DFT results

HgCdS2 [I-42d]
functional: r²SCAN+rVV10
formation energy: -0.49 eV/atom

Hf3Co [Cmcm], isolated Hg solute atom
functional: r²SCAN
heat of solution of Hg: 0.39 eV
heat of solution of Hg at saturation: 0.89 eV
change of volume by one atom of Hg: -2.9 Å³

γ-FeO(OH) [Cmc21]
functional: r²SCAN+U+rVV10
formation energy: -1.46 eV/atom
experiment: formation enthalpy -549.6 kJ/mol (at 298 K, by acid-solution calorimetry)

Sc3SnN [Pm-3m]
functional: r²SCAN
bulk modulus: 116 GPa

Ti4RuHg [P4/mmm]
functional: PBEsol
calculated band gap: 0.00 eV

Ta3Se4 [P63/m]
functional: r²SCAN
volume: 21.7 Å³/atom

K2TeSe3 [P21/c]
functional: r²SCAN
formation energy: -0.85 eV/atom

Sc2In2N [R-3m], neutral N vacancy (V_{N}), N-rich regime
functional: r²SCAN
formation energy: 4.88 eV

CeMgRu [C2/m], (100) surface, sites: 2
functional: RPA, on RPBE's structures
adsorption energy of CO in the RPA: -1.01 eV

FeIr5 [C2/m]
functional: r²SCAN
volume: 13.9 Å³/atom

Sr2BiV3O11 [P-1]
functional: HSE06
calculated least direct gap: 4.08 eV
calculated band gap with spin-orbit coupling: 3.91 eV

Pa15TiN16 [Im-3m]
functional: r²SCAN
density: 13.12 g/cm³
energy above competing phases: 39 meV/atom
cohesive energy: 7.24 eV/atom
states at Fermi level: 0.54 per eV per atom

chalcopyrite MgSiAs2 [I-42d]
functional: HSE06+D3
calculated band gap: 1.68 eV
experiment: band gap 1.83 eV

TiNb5C6 [C2/m], dilute In solute
functional: r²SCAN
heat of solution of In: 3.75 eV
heat of solution of In at saturation: 3.75 eV
change of volume by one atom of In: 3.9 Å³

Bi2GeS4 [R-3m], interstitial Zn
functional: the study of a defect (r²SCAN+rVV10, against HSE06's band edges)
defect's formation energy in mid-gap, under the growth that favours it: 0.03 eV
interstitial's formation energy in mid-gap, from its element: -1.31 eV

Hg8Zn7NiO16 [R-3m]
functional: r²SCANh
remark: the magnetic order is undecided
net magnetic moment: 0.00 μB/atom

Cu2ZnSnTe2Se2 [C2]
functional: r²SCAN
remark: no self-trapped carrier was found
hole self-trapping energy: 0.00 eV

MnSc7W12O48 [P1]
functional: r²SCAN
remark: the magnetic order is undecided
net magnetic moment: 0.06 μB/atom

GeSb4S7 [P-3m1], start: HSE06
functional: G0W0@HSE06
least direct gap by G0W0 from HSE06: 0.74 eV
excess of the least direct gap over the band gap by G0W0 from HSE06: 0.00 eV

PrAg2Al3 [P6/mmm]
functional: r²SCAN
bulk modulus: 94 GPa

alpha-Zr [P63/mmc]
functional: PBEsol
shear modulus: 32 GPa
Young's modulus: 88 GPa
experiment: shear modulus 36.4 GPa (α, hcp), Young's modulus 99.284 GPa

DyTl3 [Pm-3m]
functional: r²SCAN
remark: 4f levels left out
calculated band gap: 0.00 eV

BaMgPF(101) [P4/nmm]
functional: r²SCAN
surface energy: 0.74 J/m2

TiTaNb [Fmm2]
functional: r²SCAN
bulk modulus: 152 GPa

SrCa3Pt(110) [Cmmm]
functional: r²SCAN
surface energy: 0.48 J/m2

Sr4AlTaO8 [Cmmm]
functional: r²SCAN
density: 6.02 g/cm³
energy above competing phases: -6 meV/atom
cohesive energy: 6.23 eV/atom

GeSiS4 [I-4], Cu interstitial (Cu_{i})
functional: r²SCAN
remark: may include the filling of a band
binding energy of one added Cu atom: -1.20 eV

Zr3Al2 [P4/mbm]
functional: r²SCAN
volume: 20.5 Å³/atom

La2ScSi2(110) [P4/mbm]
functional: r²SCAN+rVV10
surface energy: 1.39 J/m2

MgHgTe2 [R3m]
functional: HSE06
calculated least direct gap: 0.99 eV
calculated band gap with spin-orbit coupling: 0.69 eV

Ca5Ti2N6 [C2/c]
functional: HSE06
calculated band gap: 2.79 eV

YScO3 [Pnma]
functional: the study of doping limits (r²SCAN, against HSE06's band edges)
n-type doping limit below the conduction-band bottom: 0.70 eV